Computed values

In experiments on InSe (gamma (layered), R3m) at ambient pressure, the highest zone-centre phonon is 227 cm⁻¹ (Raman). r2SCAN+D3(BJ) predicts that γ-InSe (pressurized to 4 GPa) (remark: without LO-TO splitting) has a highest zone-center phonon frequency of 246 cm-1.
Measurements on Si0.5Ge0.5 (diamond-type random alloy, Fd-3m) find a highest zone-centre phonon of 490 cm⁻¹ (film, 300 K, Raman scattering). PET-MAD-S 1.6 (machine-learned potential) predicts that 2H-SiGe (pressurized to 1 GPa) (remark: without LO-TO splitting) has a highest zone-center phonon frequency of 419 cm-1.
r2SCAN gives B2NP (P-4m2) (pressurized to 6 GPa) (remark: without LO-TO splitting) a highest zone-center phonon frequency of 941 cm-1.
r2SCAN gives SnCd4Se5 (I4/mmm) ([110] axis strained uniaxially by -1%) (remark: without LO-TO splitting) a highest zone-center phonon frequency of 164 cm-1.
r2SCAN gives Sc2HfN (Immm) (-2.4% biaxial strain in the (001) plane) (remark: without LO-TO splitting) a highest zone-center phonon frequency of 561 cm-1.
PBEsol gives Cu2V (P6/mmm) (remark: without LO-TO splitting) a highest zone-center phonon frequency of 271 cm-1.
SevenNet-l3i5 (machine-learned potential) predicts that ZnCoHf (Cmcm) ([100] axis strained uniaxially by -0.75%) (remark: without LO-TO splitting) has a highest zone-center phonon frequency of 255 cm-1.
r2SCAN gives Al2Zn2MgO6 (R3m) (remark: without LO-TO splitting) a highest zone-center phonon frequency of 745 cm-1.
PBEsol gives alpha-Zr2N2S (remark: without LO-TO splitting) a highest zone-center phonon frequency of 593 cm-1.
PBEsol gives Na2SiSeO6 (R3) (biaxial ε_∥ = +2.25%, (11-20) plane) (remark: without LO-TO splitting) a highest zone-center phonon frequency of 748 cm-1.
r2SCAN predicts that Al2Ga2BAs5 (R3m) (biaxial ε_∥ = +0.5%, (10-10) plane) (remark: without LO-TO splitting) has a highest zone-center phonon frequency of 635 cm-1.
HSE06 gives GaBiF6 (R-3) (biaxial ε_∥ = +0.5%, (11-20) plane) (remark: without LO-TO splitting) a highest zone-center phonon frequency of 604 cm-1.
PET-OMAD-S (machine-learned potential) gives C15b Laves phase SnCu4Mg (biaxial ε_∥ = +1%, (001) plane) (remark: without LO-TO splitting) a highest zone-center phonon frequency of 301 cm-1.
HSE06 gives Sn2YIn (P4/mmm) (remark: without LO-TO splitting) a highest zone-center phonon frequency of 162 cm-1.
r2SCAN gives V2MgS6 (C2/m) (biaxial ε_∥ = +1.5%, (001) plane) (remark: without LO-TO splitting) a highest zone-center phonon frequency of 539 cm-1.
PET-MAD-S 1.6 (machine-learned potential) predicts that BaSrIrGa (R3m) (remark: without LO-TO splitting) has a highest zone-center phonon frequency of 200 cm-1.
r2SCAN+D3(BJ) predicts that Al2Ca2Se5 (P-3m1) (remark: without LO-TO splitting) has a highest zone-center phonon frequency of 476 cm-1.
PBEsol gives AlRuSc2 (P4/mmm) (pressurized to 1.5 GPa) (remark: without LO-TO splitting) a highest zone-center phonon frequency of 304 cm-1.
In experiments on unstrained TaS2 (2H, P63/mmc), the highest zone-centre phonon is 404 cm⁻¹ (single crystal, 300 K, Raman spectroscopy). r2SCAN+D3(BJ) predicts that 2H-TaS2 ([1-100] axis strained uniaxially by +1.5%) (remark: without LO-TO splitting) has a highest zone-center phonon frequency of 406 cm-1.
PET-OMat-S (machine-learned potential) gives Ni7Rh (Fm-3m) (remark: without LO-TO splitting) a highest zone-center phonon frequency of 299 cm-1.
PBEsol predicts that AlGa2Sr4 (R-3m) (remark: without LO-TO splitting) has a highest zone-center phonon frequency of 183 cm-1.
r2SCAN predicts that AuK3SeS (R3c) (remark: without LO-TO splitting) has a highest zone-center phonon frequency of 338 cm-1.
As measured, unstrained AlAs (zinc blende, F-43m) has a highest zone-centre phonon of 363 cm⁻¹ (Raman). GFN1-xTB (tight binding) predicts that NiAs-type AlAs (P6_3/mmc) ([0001] axis strained uniaxially by +1%) (remark: doubtful: it relaxed to a cell whose proportions differ from the given one's by over 8%; without LO-TO splitting) has a highest zone-center phonon frequency of 278 cm-1.
r2SCAN gives Al2In3P5 (I-4m2) (under biaxial strain of +2% in the (001) plane, other dimensions fixed) (remark: without LO-TO splitting) a highest zone-center phonon frequency of 411 cm-1.